Computed values

CuCa<sub>2</sub>O<sub>3</sub> (Immm) by r²SCAN => theoretical density 4.248 g/cc, mean nearest-neighbor separation 2.052 Å, lattice parameter a 3.255 Å, b 3.794 Å, c 12.14 Å, avg. NN distance at the Ca site (7 neighbors) 2.457 Å; vs measured: density = 4.28 g/cm³ (single crystal, directly measured density), a = 3.259, b = 3.779, c = 12.239 Å (diffraction, on the paper's own axes)
Ga<sub>2</sub>IrRuLu (I-4m2) by r²SCAN => theoretical density 11.58 g/cc, mean nearest-neighbor separation 2.581 Å, lattice parameter a 4.310 Å, c 9.379 Å, avg. NN distance at the Lu site (18 neighbors) 3.260 Å
Sc2ZrAg3 (P4/mmm) by r²SCAN => theoretical density 7.012 g/cc, mean nearest-neighbor separation 2.944 Å, lattice parameter a 3.349 Å, c 10.66 Å, average distance from the Ag site to its first coordination shell 3.117 Å
FeNi2Cu (P4/mmm) by r²SCAN => theoretical density 8.888 g/cc, mean nearest-neighbor separation 2.486 Å, lattice parameter a 2.524 Å, c 6.941 Å, avg. NN distance at the Ni site (12 neighbors) 2.501 Å
AuInO<sub>2</sub> (P6<sub>3</sub>/mmc) by HSE06 => theoretical density 9.679 g/cc, lattice parameter a 3.327 Å, avg. NN distance at the In site (6 neighbors) 2.181 Å
scheelite-type YVO4 (I41/a) by r²SCAN => theoretical density 4.781 g/cc, mean nearest-neighbor separation 1.827 Å, lattice parameter a 5.028 Å, c 11.20 Å, minimum nearest-neighbour distance for V 1.722 Å; vs measured: a = 5.032, c = 11.233 Å (powder, synchrotron X-ray diffraction); YVO4 (I41/amd): density = 4.23 g/cm³ (single crystal, 300 K)
MoHf<sub>4</sub> (I4/m) by GGA-PBEsol => theoretical density 13.38 g/cc, mean nearest-neighbor separation 2.794 Å, lattice parameter a 7.744 Å, c 3.351 Å, avg. NN distance at the Mo site (8 neighbors) 2.794 Å
SrNbSbO6 (P312) by r²SCAN => theoretical density 5.047 g/cc, mean nearest-neighbor separation 2.054 Å, lattice parameter a 5.335 Å, c 5.316 Å, average distance between Sb and its 6 nearest neighbours 1.989 Å, average distance between Nb and its 6 nearest neighbours 1.998 Å
BiSc<sub>4</sub>Sb<sub>3</sub>Se<sub>4</sub> (I4mm) by r²SCAN => theoretical density 5.993 g/cc, mean nearest-neighbor separation 2.806 Å, lattice parameter a 5.462 Å, c 19.88 Å, average distance between Sb and its 5 nearest neighbours 3.002 Å, average distance between Bi and its 5 nearest neighbours 3.034 Å
Al<sub>5</sub>W (R-3c) by r²SCAN => theoretical density 5.833 g/cc, mean nearest-neighbor separation 2.712 Å, lattice parameter a 4.893 Å, c 26.25 Å, avg. NN distance at the W site (12 neighbors) 2.771 Å; vs measured: Al5W (δ, hexagonal, P63): density = 5.71 g/cm³ (X-ray)
ScSF (Pnma) by r²SCAN => theoretical density 3.282 g/cc, mean nearest-neighbor separation 2.284 Å, lattice parameter a 6.177 Å, b 3.677 Å, c 8.557 Å, avg. NN distance at the Sc site (3 neighbors) 2.166 Å
NiScLiGe (F-43m) by GGA-PBEsol => theoretical density 5.689 g/cc, mean nearest-neighbor separation 2.590 Å, lattice parameter a 5.980 Å, avg. NN distance at the Ge site (8 neighbors) 2.590 Å
MnCdCl2 (C2/m) by GGA-PBEsol => theoretical density 4.040 g/cc, mean nearest-neighbor separation 2.726 Å, lattice parameter a 5.989 Å, b 3.515 Å, c 9.529 Å, lattice parameter β (conventional cell) 102.5 degrees
AuPtY<sub>2</sub> (P4/mmm) by r²SCAN => theoretical density 10.71 g/cc, mean nearest-neighbor separation 3.039 Å, lattice parameter a 3.525 Å, c 7.110 Å, avg. NN distance at the Y site (14 neighbors) 3.265 Å
CsYO2 (R-3m) by r²SCAN => theoretical density 5.677 g/cc, mean nearest-neighbor separation 2.517 Å, lattice parameter a 3.537 Å, c 20.56 Å, avg. NN distance at the Y site (6 neighbors) 2.330 Å
CrVB (Ima2) by r²SCAN => theoretical density 6.414 g/cc, mean nearest-neighbor separation 2.199 Å, lattice parameter a 4.332 Å, b 5.219 Å, c 5.210 Å, average distance between Cr and its 15 nearest neighbours 2.563 Å
Al<sub>4</sub>GaInP<sub>6</sub> (P3m1) by r²SCAN => theoretical density 3.104 g/cc, mean nearest-neighbor separation 2.385 Å, lattice parameter a 3.909 Å, c 19.34 Å, average distance from the P site to its first coordination shell 2.396 Å
Ca6S5Se (C2/m) by r²SCAN => theoretical density 2.813 g/cc, mean nearest-neighbor separation 2.839 Å, lattice parameter a 7.027 Å, b 12.17 Å, c 7.025 Å, lattice parameter β (conventional cell) 109.5 degrees
Zr3TiSe8 (Cm) by GGA-PBEsol => theoretical density 6.036 g/cc, mean nearest-neighbor separation 2.623 Å, lattice parameter a 10.60 Å, b 7.665 Å, c 7.208 Å, lattice parameter β (conventional cell) 116.4 degrees
Mg<sub>2</sub>STe (R-3m) by r²SCAN => theoretical density 3.963 g/cc, mean nearest-neighbor separation 2.772 Å, lattice parameter a 3.950 Å, c 38.74 Å, avg. NN distance at the Mg site (6 neighbors) 2.797 Å
Sr<sub>3</sub>Ba<sub>3</sub>S<sub>2</sub>Se<sub>4</sub> (Cm) by HSE06 => theoretical density 4.489 g/cc, mean nearest-neighbor separation 3.156 Å, lattice parameter a 23.45 Å, b 4.510 Å, c 7.827 Å, lattice parameter β (conventional cell) 109.5 degrees
Mg<sub>4</sub>Cd<sub>2</sub>S<sub>3</sub>Se<sub>3</sub> (P3m1) by r²SCAN => theoretical density 3.585 g/cc, mean nearest-neighbor separation 2.515 Å, lattice parameter a 4.150 Å, c 20.35 Å, avg. NN distance at the Mg site (4 neighbors) 2.520 Å
Ba2Au2Ag2Sn3Ge (C2) by GGA-PBEsol => theoretical density 8.753 g/cc, mean nearest-neighbor separation 2.848 Å, lattice parameter a 6.739 Å, b 11.05 Å, c 6.692 Å, lattice parameter β (conventional cell) 90.04 degrees
Hg<sub>3</sub>SnSe<sub>2</sub>Te<sub>2</sub> (Fmm2) by r²SCAN => theoretical density 8.674 g/cc, mean nearest-neighbor separation 2.857 Å, lattice parameter a 8.446 Å, b 11.93 Å, c 8.615 Å, avg. NN distance at the Hg site (6 neighbors) 3.002 Å
Tl2Ga2STe3 (P3m1) by rVV10 => theoretical density 6.108 g/cc, mean nearest-neighbor separation 2.716 Å, lattice parameter a 4.234 Å, c 16.86 Å, avg. NN distance at the Tl site (4 neighbors) 2.844 Å
AlGaCaSe<sub>2</sub>S<sub>2</sub> (P2<sub>1</sub>) by r²SCAN => theoretical density 3.474 g/cc, mean nearest-neighbor separation 2.378 Å, lattice parameter a 6.971 Å, b 7.646 Å, c 6.977 Å, lattice parameter β (conventional cell) 112.7 degrees
SnGe<sub>2</sub>SiS<sub>8</sub> (P-4) by GGA-PBEsol => theoretical density 3.156 g/cc, mean nearest-neighbor separation 2.204 Å, lattice parameter a 5.603 Å, c 9.195 Å, avg. NN distance at the S site (2 neighbors) 2.255 Å
Ba<sub>2</sub>SbAsO<sub>7</sub> (Imma) by r²SCAN => theoretical density 6.346 g/cc, mean nearest-neighbor separation 2.020 Å, lattice parameter a 7.546 Å, b 10.37 Å, c 7.803 Å, average distance between Sb and its 6 nearest neighbours 2.026 Å
Bi<sub>2</sub>CaS<sub>4</sub> (Cmcm) by HSE06 => theoretical density 5.537 g/cc, mean nearest-neighbor separation 2.763 Å, lattice parameter a 3.950 Å, b 13.15 Å, c 13.53 Å, avg. NN distance at the Ca site (6 neighbors) 2.936 Å
HgNa<sub>2</sub>SiSeTe<sub>3</sub> (Cm) by GGA-PBEsol => theoretical density 5.105 g/cc, mean nearest-neighbor separation 2.601 Å, lattice parameter a 8.246 Å, b 8.619 Å, c 7.168 Å, lattice parameter β (conventional cell) 109.9 degrees
H6S2IBr (R3m) by HSE06+D3 => theoretical density 2.629 g/cc, mean nearest-neighbor separation 1.578 Å, lattice parameter a 5.595 Å, average distance between Br and its 3 nearest neighbours 2.278 Å, average distance between I and its 3 nearest neighbours 2.433 Å
Be<sub>3</sub>Sn<sub>3</sub>Se<sub>4</sub>Te<sub>2</sub> (P3m1) by r²SCAN => theoretical density 4.564 g/cc, mean nearest-neighbor separation 2.494 Å, lattice parameter a 3.861 Å, c 26.89 Å, avg. NN distance at the Sn site (4 neighbors) 3.043 Å